DFT results

Compound; Symmetry; Case; Method; Remark; Result; experiment
frohbergite (iron ditelluride); -; r2SCAN-optimized structure; LAK; -; calculated minimum direct band gap 1.06 eV; -
Pb₃BiP₃O₁₂; Cc; -; RPBE; -; "lattice parameter a 10.783 Å; b 15.225 Å; length of lattice vector c 9.317 Å; angle β between lattice vectors a and c 125.31 deg"; -
hexagonal perovskite Ta₄Ba₅O₁₅; -; -; PBE0; -; calculated E_g 5.39 eV; band gap = 4.5 eV (powder, diffuse reflectance)
wurtzite InN; P63mc; -; r2SCAN0; -; "orientation-averaged shear modulus G 63.4 GPa; Young's modulus of a randomly oriented polycrystal 167 GPa; Poisson's ratio of a randomly oriented polycrystal 0.320; second-order elastic constant C11 249 GPa; second-order elastic constant C12 122 GPa; second-order elastic constant C13 102 GPa"; "C12 = 104 GPa (298 K); InN (P63mc): C11 = 225 GPa (film, grazing-incidence inelastic x-ray scattering), C13 = 108 GPa (film, grazing-incidence inelastic x-ray scattering)"
orthorhombic zinc silicon nitride; -; -; HSE06; -; "lattice parameter a 5.237 Å; b 6.262 Å"; a = 5.246, b = 6.28, c = 5.022 Å (powder XRD, on the paper's own axes)
inverse spinel cobalt gallate; Imma; r2SCAN-optimized structure; HSE06; on the structure from r²SCAN, of the electrons alone, at long wavelengths; "n 1.97; Δn 0.0222"; CoGa2O4 (spinel, Fd-3m): refractive index = 2.212 (single crystal, at 300 nm, ellipsometry)
niobium pentabromide; P1̄; -; BEEF-vdW; -; "lattice parameter a 6.925 Å; b 7.523 Å; length of lattice vector c 10.161 Å; interaxial angle alpha 109.34 deg; angle β between lattice vectors a and c 91.16 deg; lattice angle γ 116.07 deg"; -
GaDy₄SbS₉; Aea2; -; PBE+D3; 4f levels left out; calculated E_g 2.17 eV; band gap = 2.58 eV (orthorhombic)
Ir₃La; R3̄m; -; PBE; -; E_f -0.52 eV/atom; -
Be4Si2O7(OH)2; Cmc21; -; BEEF-vdW; -; "orientation-averaged shear modulus G 74.8 GPa; Young's modulus of a randomly oriented polycrystal 170 GPa; Poisson's ratio of a randomly oriented polycrystal 0.137; second-order elastic constant C11 222 GPa; second-order elastic constant C12 17.5 GPa; second-order elastic constant C13 26.8 GPa"; -
thallium lead iodide; Cmcm; -; vdW-DF3-opt2; -; "lattice parameter a 4.615 Å; b 14.885 Å; length of lattice vector c 11.831 Å"; a = 4.625, b = 14.885, c = 11.857 Å (diffraction, on the paper's own axes)
hexagonal cerous oxide; -; structure optimized with r2SCAN+U; r2SCANh; -; calculated E_g 2.10 eV; band gap = 2.4 eV (optical measurement)
L21 SnMnNi₂; -; -; revPBE+D3; D3 may have made this false; lattice parameter a 5.973 Å; a = 6.046 Å (X-ray diffraction at room temperature)
TaTl₃S₄; I4̄3m; -; r2SCAN+rVV10; -; calculated minimum direct band gap 2.82 eV; band gap = 2.6 eV
antifluorite magnesium germanide; -; -; revTPSS; -; average volume per atom 21.5 Å3/atom; -
B2 RuAl; Pm-3m; -; OFR2; -; "second-order elastic constant C33 339 GPa; second-order elastic constant C44 133 GPa; second-order elastic constant C66 133 GPa"; -
Sc2Al; P63/mmc; -; r2SCAN+D4; -; Sc spin magnetic moment m_s 0.31 μB; -
B31 rhodium germanide; -; -; OFR2; -; E_f -0.54 eV/atom; formation enthalpy = -113.8 kJ/mol (direct synthesis calorimetry)
mercuric sulfate; Pmn2₁; -; r²SCAN; -; "lattice parameter a 6.642 Å; b 4.792 Å; length of lattice vector c 4.845 Å"; a = 6.572, b = 4.778, c = 4.812 Å (diffraction, on the paper's own axes)
antifluorite lithium telluride; Fm3̄m; -; optB86b-vdW; -; average volume per atom 22.8 Å3/atom; volume = 22.93 Å³/atom (diffraction)
natrotantite (Ta₄Na₂O₁₁); -; -; revTPSS; -; "lattice parameter a 6.225 Å; length of lattice vector c 36.880 Å"; a = 6.208, c = 36.659 Å (hexagonal)
inverse spinel iron orthotitanate; Imma; -; rev-vdW-DF2; -; B_0 169 GPa; Fe2TiO4 (spinel, Fd-3m): bulk modulus = 147 GPa
Bi₃CsSe₅; Pnma; -; PBE; -; average volume per atom 34.3 Å3/atom; volume = 32.86 Å³/atom (293 K, diffraction)
α-aluminum oxide hydroxide; -; -; r2SCAN0; -; "lattice parameter a 9.353 Å; b 2.824 Å; length of lattice vector c 4.383 Å"; a = 9.421, b = 2.845, c = 4.401 Å (diffraction, on the paper's own axes)